First-principles data

B2 FeRh [Pm-3m] | DFT (PBE) | lattice constant a 3.008 angstrom | ρ_calc 9.682 g/cm³ | mean NN distance 2.605 angstrom | shortest interatomic distance d_min 2.605 angstrom [experiment: a = 2.998 Å (cP2)]
NiTeSe [No. 156], (11-20) slab, 7.4 Å film | r²SCAN+rVV10 (remark: doubtful: it includes the strain energy of another functional's geometry) | surface formation energy 0.88 J m-2
cinnabar mercury(II) telluride, I at the Te position, 1 in 12 | DFT (r2SCAN) | substitution energy 0.19 eV
delafossite PdCoO2, (11-20) slab, 7.0 Å film | DFT (PBEsol) | near-Fermi-level density of states (DOS, window half-width ≈ 0.2 eV) 0.540 states/eV per atom
Al3In2GaN6 [No. 1] | DFT (PBE) | conduction-band effective mass 0.21 mₑ
Fe3W [No. 225] | MACE-MPA-0 (machine-learned potential) | bulk modulus B0 213 GPa
Zn2SSe [R3m], neutral Se-on-S antisite, 28-atom cell | DFT (r2SCAN) | average outward relaxation of the first-neighbor shell around the defect 0.086 angstrom | greatest distance moved by any host atom 0.086 angstrom
ordered Sn0.5Si0.5O2 [No. 65], Cl at the O position (3-fold site), 1 in 16 | DFT (PBEsol) | lattice constant a 6.621 angstrom | b lattice parameter 6.482 angstrom | c 2.984 angstrom | avg. dopant–NN distance 2.149 angstrom | volumetric strain based on volume per atom 7.413 %
ordered Mg0.25Zn0.75O [No. 8], Cu at the Mg position (site 2 of 2), 1 in 4 | HSE06+D4 (remark: doubtful) | theoretical largest gap near EF 2.637 eV [experiment: Mg0.25Zn0.75O (alloy, P63mc): band gap 3.83 eV (film, optical absorption)]
VMoN2 [No. 164] | PET-MAD-S 1.6 (machine-learned potential) | atomic volume 9.4 Å³/atom
RuIr [No. 12], (100) slab, 4.4 Å film | DFT (r2SCAN) (remark: doubtful: it includes the strain energy of another functional's geometry) | surface formation energy 2.53 J m-2
Y4Pt4SnGe3 [No. 215] | DFT (LDA) (remark: doubtful: it includes the strain energy of another functional's geometry) | enthalpy of formation -0.96 eV per atom
Cs2AgBiF6 [No. 225], neutral Ag-on-Cs antisite, 30-atom cell | DFT (r2SCAN) | theoretical largest gap near EF 2.738 eV | theoretical HOMO-LUMO energy gap ΔEHL 2.738 eV
ordered In0.2Al0.8Sb [No. 8], Sn at the Al position (site 3 of 4), 1 in 12 | DFT (r2SCAN) (remark: doubtful) | theoretical largest gap near EF 0.712 eV
Li2CaSi [No. 123], (110) slab, 5.0 Å film | DFT (PBE) | mean NN distance 2.703 angstrom | slab thickness between the outermost nuclei 2.879 angstrom | shortest interatomic distance d_min 2.548 angstrom
TaMoN [No. 129], neutral Ta vacancy, 24-atom cell, from the pure elements | PET-OMat-S (machine-learned potential) | defect formation enthalpy ΔHf 2.51 eV
ordered GeS0.5Se0.5 [No. 26], sheet, 3 layers | rev-vdW-DF2 (remark: doubtful) | conduction band minimum below the vacuum level 3.69 eV
ordered Zr0.6Ti0.4N [No. 166], neutral N vacancy (site 1 of 3), 40-atom cell, from the pure elements | DFT (PBE) | defect formation enthalpy ΔHf 2.72 eV
KRb3Se2Br6Cl6 [No. 160] | r²SCAN+D3(BJ) (remark: doubtful) | conduction-band effective mass 0.45 mₑ
antifluorite dilithium selenide | DFT (PBEsol) | enthalpy of formation -1.25 eV per atom [experiment: formation enthalpy -1.45 eV/atom (298 K, thermochemical tables)]
lithium bisulfide [No. 26], Mn at the Li position, 12.5% Mn | DFT (PBEsol) (remark: doubtful) | volumetric strain based on volume per atom -4.104 %
CsKPdBr4 [Pmmm] | DFT (PBE) | bulk modulus B0 9 GPa
LaGe2TaO8 [No. 119] | r²SCAN+D3(BJ)-ATM | G_VRH 68.24 GPa | Hill Young's modulus EH 182.8 GPa | elastic constant C11 336.5 GPa | elastic constant C12 61.08 GPa | elastic constant C13 128.1 GPa | elastic constant C33 431.1 GPa
GeSi2 [No. 164], Co at the Si position (next to 1 Ge and 3 Si), under -1.2% of biaxial strain in the (0001) plane ({111} on the underlying cubic axes), 1 in 36 | DFT (PBE) (remark: doubtful) | substitution energy 1.03 eV
antifluorite dimagnesium germanide | LAK | theoretical smallest direct gap 2.109 eV [experiment: smallest direct gap 1.64 eV]
Pb3Se2Te [No. 11], (010) slab, 4.4 Å film | DFT (PBE) (remark: doubtful) | theoretical smallest direct gap 1.524 eV
BST 50/50 [No. 8], K at the Ba position, 1 in 4 | HSE03 | theoretical largest gap near EF 3.125 eV | theoretical HOMO-LUMO energy gap ΔEHL 0.000 eV | maximum atom-resolved spin moment 0.057 Bohr magnetons [experiment: Ba0.5Sr0.5TiO3 (alloy, Pm-3m): optical gap 3.05 eV (film, spin-coated at 5500 rpm on Si(100), annealed 850 C, reflectance Tauc plot)]
InAl3O6 [R3], neutral O vacancy (3-fold site), 40-atom cell, from the pure elements | DFT (PBEsol) (remark: doubtful: it includes the strain energy of another functional's geometry) | defect formation enthalpy ΔHf 6.22 eV
rock salt caesium bromide [No. 225], (001) slab, 10.8 Å film | hybrid DFT (HSE06) | theoretical smallest direct gap 5.312 eV [experiment: bulk CsBr (Pm-3m): band gap 7.3 eV]
K2PtC2, (11-20) film, about 10 Å thick (on the ordered crystal's own axes) | TPSS | E_vac − E_VBM 2.12 eV
L12 lanthanum tristannide, Sb at the Sn position, 1 in 24 | AM05 | substitution energy -0.06 eV
dinickel boride [No. 140], (101) slab, 6.5 Å film | DFT (PBE) | surface formation energy 2.25 J m-2